Simulation summary

Na6H(CN2)2F in P-3m1 | HSE06 | E_form: -0.70 eV atom⁻¹
Li₄RuH₅ in I4/m, tetragonal | r2SCAN | E_form: -0.44 eV atom⁻¹
L10 MnAl | r2SCAN | E_form: -0.32 eV atom⁻¹; vs experimental value: MnAl (phase not stated): formation enthalpy = -43.4 kJ/mol
sylvanite AgAuTe₄ | r2SCAN+rVV10 | E_form: -0.08 eV atom⁻¹
Sr₂MgH₆ in P-3m1, trigonal | r2SCAN | E_form: -0.54 eV atom⁻¹
SiSeS in I2₁2₁2₁, orthorhombic | r2SCAN | E_form: -0.62 eV atom⁻¹
ThIr2Be2 in I4/mmm | PBEsol | E_form: -0.69 eV atom⁻¹
alpha-ZrI₂ | r2SCAN+rVV10 | E_form: -1.05 eV atom⁻¹; vs experimental value: ZrI2 (phase not stated): formation enthalpy = -259 kJ/mol (298 K)
W2Ga5 in P4/mbm | r2SCAN+rVV10 | E_form: 0.04 eV atom⁻¹
Ti₂Ag in I4/mmm, tetragonal | r2SCAN | E_form: -0.04 eV atom⁻¹; vs experimental value: formation enthalpy = -6.901 kJ/mol (powder, direct synthesis calorimetry)
RhZnH in P4/mmm, tetragonal | r2SCAN | E_form: -0.20 eV atom⁻¹
Li₄(CN₂)S in P4/mmm, tetragonal | r2SCAN+rVV10 | E_form: -1.03 eV atom⁻¹
anti-Ruddlesden-Popper Sr₄Sb₂O | r2SCAN+rVV10 | E_form: -1.84 eV atom⁻¹
NaClO3 in P213 | r2SCAN | E_form: -0.73 eV atom⁻¹; vs experimental value: formation enthalpy = -365.8 kJ/mol (cubic)
TeO₂ in Fdd2, orthorhombic | HSE06 | E_form: -0.92 eV atom⁻¹; vs experimental value: TeO2 (P41212): formation enthalpy = -77.3 kcal/mol (298 K)
CaNi3Zn2 in P-62m | r2SCAN | E_form: -0.26 eV atom⁻¹
MgZrN2 in I41/amd | r2SCAN+rVV10 | E_form: -1.67 eV atom⁻¹
K₃Au₄Zn₅ in R3m, rhombohedral | r2SCAN+rVV10 | E_form: -0.14 eV atom⁻¹
FeNiP₄ in P2₁/c, monoclinic, no spin | r2SCAN+rVV10 | E_form: -0.41 eV atom⁻¹
MgZnNF in Pmc2₁, orthorhombic | r2SCAN | E_form: -1.57 eV atom⁻¹
MgZnGa in P-6m2, hexagonal | r2SCAN | E_form: -0.12 eV atom⁻¹
FeB-type HfB | r2SCAN | E_form: -0.79 eV atom⁻¹; vs experimental value: HfB (phase not stated): formation enthalpy = -47 kcal/mol (298 K)
Hf₃Bi in I4/mmm, tetragonal | r2SCAN | E_form: -0.04 eV atom⁻¹
Mg6HgCd2 in P-62m | r2SCAN | E_form: -0.14 eV atom⁻¹
Li₂MgSnS₄ in I-4, tetragonal | r2SCAN | E_form: -1.22 eV atom⁻¹
ordered SnI₁.₅Br₀.₅ in P2₁/m, monoclinic | r2SCAN+rVV10 | E_form: -0.58 eV atom⁻¹
HfIrGe in P-62m | r2SCAN | E_form: -0.89 eV atom⁻¹
Li₅Al₃Si₂P₂ in I-4m2, tetragonal | HSE06 | E_form: -0.54 eV atom⁻¹
BaTeO₃ in R3m, rhombohedral | r2SCAN+rVV10 | E_form: -2.06 eV atom⁻¹
LiScCl₄ in P2/m, monoclinic | r2SCAN+rVV10 | E_form: -2.37 eV atom⁻¹
LiBF₄ in P2₁, monoclinic | r2SCAN | E_form: -3.18 eV atom⁻¹; vs experimental value: LiBF4 (P3121): formation enthalpy = -1838.4 kJ/mol, or -3.1756 eV/atom (298 K)
RbUCl₆ in R-3, rhombohedral | r2SCAN+rVV10 | E_form: -2.15 eV atom⁻¹